Calculated properties

C2 N2 Nb1 W3 (Pmm2, #25) / PBEsol / density of electronic states g(E) within roughly 0.2 eV on either side of the Fermi level: 0.209 states/eV per atom
Ga2TeSe (P-6m2) / PBE+D3(BJ) / compression modulus: 29 GPa
Eu1 Ho2 O4 (Pnma, #62) / PBE+U / a: 10.11 Å / b-axis length: 3.410 Å / unit-cell edge length c: 11.94 Å; vs observed: a = 10.048 Å (powder X-ray diffraction, on the paper's own axes)
Al1 In1 O3 (R32, #155), -1% equibiaxial strain in (10-10) / PET-MAD-S 1.6 (machine-learned potential) / cell volume per atom: 10.4 Å³/atom
CaF2-type PtAl₂, at the lattice parameters of PtGa₂ / r2SCAN / compression modulus: 133 GPa
Al1 In2 Sb3 (P3m1, #156) / revPBE+D3(BJ) / elastic modulus C33: 88.96 GPa / elastic modulus C44: 19.92 GPa / Poisson's ratio (Hill): 0.293 / calculated Vickers hardness (empirical relation): 3.450 GPa / longitudinal sound velocity vl (polycrystalline): 3.839 km/s / transverse wave speed cT in a polycrystalline solid: 2.076 km/s
Si7 Sn3 (R3m, #160) / PBEsol / elastic modulus C44: 39.01 GPa / Poisson's ratio (Hill): 0.254 / calculated Vickers hardness (empirical relation): 6.219 GPa / longitudinal sound velocity vl (polycrystalline): 5.722 km/s / transverse wave speed cT in a polycrystalline solid: 3.285 km/s / Debye temperature from elastic constants: 376.3 K
Hf1 O8 Ti3 (C222, #21), uniaxial ε_[100] = +2.25%, ε⊥ = 0 / SCAN (remark: doubtful) / direction-averaged hole mass mh (harmonic mean): 2.296 m_0
F4 Mg1 Sr1 (R-3m, #166) / PBE (remark: without LO-TO splitting) / highest Γ-point phonon frequency: 374 cm^-1
Ba3 O5 Ti1 (I4/mcm, #140), at 16 GPa / PBEsol (remark: doubtful) / me*: 1.20 m_0
ilmenite LiNbO₃ / PBEsol / a: 5.193 Å / unit-cell edge length c: 14.16 Å / theoretical density: 4.456 g/cm^3 / mean nearest-neighbor separation: 1.936 Å; vs observed: a = 5.212, c = 14.356 Å (powder, Powder X-ray Rietveld refinement); LiNbO3 (point group 3m, R3c): density = 4.7 g/cm³ (single crystal)
Mn1 Se1 (Pmc2₁, #26), uniaxial strain ε = -1% along [100] / PBE / net magnetization: 0.00 μB/atom
Ni1 W3 (Pm-3m, #221) / PW91 / density of electronic states g(E) within roughly 0.2 eV on either side of the Fermi level: 0.767 states/eV per atom / average Fermi velocity: 5.500 10⁵ m/s
B2 Ga1 N2 P1 (P3m1, #156), at the lattice parameters of AlB₂N₂P / PBE / elastic modulus C13: 101.5 GPa / elastic modulus C33: 568.3 GPa / elastic modulus C44: 140.8 GPa / Poisson's ratio (Hill): 0.254 / longitudinal sound velocity vl (polycrystalline): 9.671 km/s / transverse wave speed cT in a polycrystalline solid: 5.556 km/s
KCoF3 (P4/mmm), at 3 GPa / r2SCAN / cell volume per atom: 12.7 Å³/atom; vs observed: KCoF3 (Pm-3m) at ambient pressure: volume = 13.49 Å³/atom (diffraction)
Co1 Ge4 Ni1 Pt2 (Pm, #6) / LAK (remark: doubtful: it includes the strain energy of another functional's geometry) / enthalpy of formation: -0.24 eV per atom
Mo2 P4 Ta1 W1 (Amm2, #38), -1% equibiaxial strain in (001) / PBEsol / cell volume per atom: 14.3 Å³/atom
Cl2 Mn1 (C2/m, #12), -1.2% equibiaxial strain in (001) / LDA / cell volume per atom: 20.0 Å³/atom
Bi2 Ge1 Te4 (I-4m2, #119) / PBE / a: 6.243 Å / unit-cell edge length c: 12.29 Å / theoretical density: 6.939 g/cm^3 / mean nearest-neighbor separation: 3.063 Å; vs observed: Bi2 Ge1 Te4 (hexagonal, R-3m): density = 7.54 g/cm³ (experimental density)
N2 Si1 Zn1 (P2₁/c, #14), -0.5% equibiaxial strain in (001) / SevenNet-l3i5 (machine-learned potential) / cell volume per atom: 11.1 Å³/atom
N4 Ta1 Ti2 W1 (P3m1, #156) / PBE (remark: doubtful: it includes the strain energy of another functional's geometry) / enthalpy of formation: -1.30 eV per atom
Bi2 Te3, 2D sheet, uniaxial strain εxx = +1%, x ∥ shortest lattice vector / PBEsol / ionization potential (IP): 5.43 eV
Bi2 O6 Pb1 Sn1 (R3, #146) / HSE06@PBE / theoretical smallest valence-to-conduction band gap at the same k-point: 3.356 eV
Pb4 S1 Se2 Te1 (Pm, #6) / rev-vdW-DF2 / cell volume per atom: 30.4 Å³/atom